Crystal; Symmetry; System; Theory; Result; measured
ZrSeS; P3m1, no. 156; -; r2SCAN, averaged at 300 K; mean hole mass 0.41 mₑ; -
RbMgCl3; Pm-3m; -; DFT-LDA; "depth of absorption at 30.4 nm by TDDFT 106.9 nm; depth of absorption at 58.4 nm by TDDFT 9.5 nm; reflectance at 30.4 nm by TDDFT 0.42 %; reflectance at 58.4 nm by TDDFT 10.1 %; depth of absorption at 30.4 nm over that at 58.4 nm 11.2"; -
sodium calcium yttrium selenide (NaCaYSe₃); Imm2, no. 44; -; r2SCAN meta-GGA; electronic permittivity by r2SCAN 5.54; -
Pb₂RbSbTe; R3m, no. 160; -; r2SCAN+rVV10; net magnetic moment 0.00 μB/atom; -
potassium bicarbonate (KHCO₃); P1, no. 1; -; r2SCAN meta-GGA; computed band gap 5.67 eV; -
potassium thallium fluoride (KTl₄F₅); I4/m, no. 87; -; r2SCAN meta-GGA; "density 7.40 g/cm³; energy above competing phases 37 meV/atom; cohesive energy 3.41 eV/atom"; -
potassium palladium telluride (KPd₂Te₃); R3̄m, no. 166; -; r2SCAN+rVV10; volume 29.2 Å³/atom; -
rubidium potassium thallium fluoride (Rb₂KTlF₆); Fm3̄m, no. 225; -; r2SCAN meta-GGA; "electronic permittivity 2.10; lowest optical vibration at Γ -87 cm⁻¹; highest vibration at Γ, with the longitudinal shift 496 cm⁻¹"; -
rhenium osmium aluminum boride (Re₂Os₄AlB₅); P6̄m2, no. 187; -; r2SCAN meta-GGA; volume 11.1 Å³/atom; -
RbGa3; I-4m2; -; derived from G0W0 from r2SCAN (with r2SCAN's spin-orbit coupling added); computed mismatch between 0.95 eV and the gap by G0W0 with spin-orbit coupling 0.41 eV; -
Ba5Ac2Nb16O40; Pm; -; r2SCAN meta-GGA; volume 13.8 Å³/atom; -
PtO2; Pbcn; -; r2SCAN meta-GGA; volume 10.7 Å³/atom; -
Lu₂NCl₂; P3̄m1, no. 164; -; r2SCAN+rVV10; formation energy -2.29 eV/atom; -
thallium calcium fluoride (Tl₂CaF₄); Pbca, no. 61; -; HSE06 hybrid DFT; computed band gap 4.79 eV; -
α-zirconium nitride chloride; -; -; r2SCAN meta-GGA; electronic permittivity 5.00; ZrNCl (R-3m): electronic permittivity = 5 (in the basal plane, optical reflectivity)
lanthanum osmium germanide (LaOs₂Ge₇); Cmmm, no. 65; -; r2SCAN meta-GGA; volume 20.2 Å³/atom; -
bismuth rhenium oxide (Bi₄Re₂O₁₃); P2₁, no. 4; -; r2SCAN+rVV10; static dielectric constant 15.0; -
cesium tungsten oxide (Cs₄WO₅); C2, no. 5; -; r2SCAN meta-GGA; "density 5.58 g/cm³; cohesive energy 4.56 eV/atom"; -
ScZrN; I41md; -; r2SCAN meta-GGA; "density 5.14 g/cm³; cohesive energy 6.21 eV/atom; states at Fermi level 0.518 per eV per atom"; -
NH₄Na₂I₃; Cm, no. 8; -; r2SCAN+rVV10; "lowest optical vibration 36 cm⁻¹; highest vibration at Γ, with the longitudinal shift 3495 cm⁻¹; frequency of Na in step with its own copies 116 cm⁻¹"; -
LiCl3·2H2O; P2/m; -; derived from perturbation theory for the dielectric response (r2SCAN); birefringence within the layers 0.391; -
olivine-type calcium thiosilicate; -; -; DFT (PBEsol); formation energy -1.58 eV/atom; -
hafnium disulfide (HfS₂); Pnma, no. 62; -; r2SCAN+rVV10; computed band gap 1.34 eV; HfS2 (phase not stated): band gap = 1.96 eV (single crystal, 298 K, indirect, E perpendicular to c, optical transmission)
Cd5Ti7SnO20; P1; -; r2SCAN meta-GGA; volume 11.4 Å³/atom; -
UZrO5; Cmcm; -; r2SCAN+rVV10; "density 6.93 g/cm³; energy above competing phases 120 meV/atom; cohesive energy 7.11 eV/atom"; -
Cs₂Se₂O₅; C2/c, no. 15; gap: G0W0; the Bethe-Salpeter equation (on r2SCAN's bands); "binding energy of the lowest singlet exciton by the Bethe-Salpeter equation 2.008 eV; height of the first bright exciton above the lowest singlet 4 meV; separation of the lowest singlet from the first that isn't dark 4 meV; total oscillator strength of the first bright exciton 0.56 per nm³; best-polarised oscillator strength of the first bright exciton 1.7 per nm³; height of the lowest singlet exciton above the lowest triplet 760.5 meV"; -
lanthanum aluminum iodide (La₂Al₂I); P6̄m2, no. 187; -; r2SCAN+rVV10, from the Fermi surface; mean plasma frequency 2.89 eV; -
LiSiON; Pca2₁, no. 29; -; r2SCAN, averaged at 300 K; mean hole mass 2.82 mₑ; -
tantalum monosulfide (TaS); P6̄m2, no. 187; -; r2SCAN meta-GGA; net magnetic moment 0.00 μB/atom; -
tungsten molybdenum telluride (WMoTe₄); Pmma, no. 51; -; r2SCAN+D4; "density 8.44 g/cm³; energy above competing phases 14 meV/atom"; -
lutetium zirconium beryllium boride (LuZr₂Be₃B₃); P6̄m2, no. 187; -; r2SCAN meta-GGA; net magnetic moment 0.00 μB/atom; -
beryllium sulfate (BeSO₄); P4̄3n, no. 218; -; HSE06, on the structure from r2SCAN+rVV10; electronic permittivity in HSE06 2.04; -